DFT results

EuPbS2 in R-3m by PBEsol+U → magnetization M 1.75 Bohr magnetons per atom
Cu2Te in No. 225 by PET-OMat-S (machine-learned potential) → wavenumber of the lowest-lying optical phonon at the Brillouin zone centre (negative if imaginary) 91.27 cm-1
GeSiO4 in No. 150, -1% uniaxial strain along [0001] by PBEsol → strain energy 0.949 meV/atom, uniaxial stress σ (positive in tension) -1.730 GPa
Cu3Au-type TaIr3 by r2SCAN → average volume per atom 14.9 Å^3/atom; vs experimental value: volume = 14.70 Å³/atom (diffraction)
W3MoSe8 in No. 44, -1% biaxial strain in the (010) plane by PBE+D3(BJ) → strain energy 3.013 meV/atom, ⟨σ∥⟩ (tension positive) -2.389 GPa
GeSe, free-standing 2D crystal, +2% biaxial strain in its plane by PBEsol → wavenumber of the lowest-lying optical phonon at the Brillouin zone centre (negative if imaginary) 70.66 cm-1
fluorite-type LuH2 in No. 225, +1.5% biaxial strain in the (110) plane by r2SCAN+D3(BJ) → D(E) averaged from about 0.2 eV below to about 0.2 eV above EF 0.184 states/eV per atom, average band velocity magnitude at EF 7.627 10⁵ m/s, strain energy 2.827 meV/atom, ⟨σ∥⟩ (tension positive) 3.418 GPa
Cs2MnNiI6 in No. 164 by B3LYP → maximum site-projected spin moment 4.452 μ_B